Task: estimate the GW (G0W0@PBE) result for cubic HfO<sub>3</sub>Sr (Pm-3m).
Answer: computed band gap 5.66 eV
In the lab, it shows a band gap of 6.1 eV (cubic perovskite).

Task: estimate the r²SCAN result for CuPt-ordered GaInSb<sub>2</sub> (R3m) (-1% uniaxial strain along [0001]).
Answer: computed band gap 0.00 eV
In experiments on unstrained Ga0.5In0.5Sb (alloy, F-43m), the band gap is 0.43 eV.

Task: estimate the r²SCAN result for MoO<sub>8</sub>V<sub>3</sub> (Cm) (at 12 GPa).
Answer: computed band gap 0.00 eV

Task: estimate the r²SCAN result for Co2CuAl2 (I4/mmm).
Answer: computed band gap 0.00 eV

Q: What does GW (G0W0@PBE) give for aluminium trichloride (No. 12) (under an applied pressure of 1 GPa)?
A: The computed band gap is 7.71 eV.

Q: What does revPBE give for Y5Si3C (P63/mcm)?
A: The computed band gap is 0.00 eV.

Task: estimate the PBE result for Cl<sub>2</sub>IPY<sub>2</sub> (Pmmm).
Answer: computed band gap 0.00 eV

Q: What does PBE give for SnSrTi2O6 (Amm2)?
A: The computed band gap is 1.86 eV.

Q: What does revTPSS give for Ag<sub>2</sub>Hf<sub>2</sub>O<sub>5</sub> (P4/mmm) (on the lattice of Na2Hf2O5)?
A: The computed band gap is 0.00 eV.

Q: What does GLLB-SC give for OZn (at 20 GPa)?
A: The computed band gap is 2.45 eV.
Experiment gives OZn (wurtzite, P63mc) at ambient pressure a band gap of 3.37 eV (bulk).

Q: What does PW91 give for Ag<sub>3</sub>Al<sub>2</sub>Cu<sub>3</sub> (Pm) (on the lattice of Ag3Cu3Sn2)?
A: The computed band gap is 0.00 eV.

Task: estimate the r²SCAN result for CoGe<sub>4</sub>Ni<sub>7</sub>Si<sub>4</sub> (Pm) (-1% biaxial strain in the (010) plane).
Answer: computed band gap 0.00 eV

Q: What does rev-vdW-DF2 give for 2H-MoSe<sub>2</sub>?
A: The computed band gap is 0.80 eV.
Experiment gives it a band gap of 1.1 eV (2H, indirect).

Task: estimate the PBEsol result for HfSnTi2O8 (P2).
Answer: computed band gap 3.10 eV

Task: estimate the rev-vdW-DF2 result for In3GaAl2N6 (Cm) (+1.2% biaxial strain in the (001) plane).
Answer: computed band gap 0.90 eV

Q: What does PBEsol give for β-N<sub>2</sub>SZr<sub>2</sub>?
A: The computed band gap is 0.54 eV.
In the lab, N2SZr2 (P63/mmc) shows an optical gap of 2.9 eV (film, nanostructure, 99 nm, ellipsometry).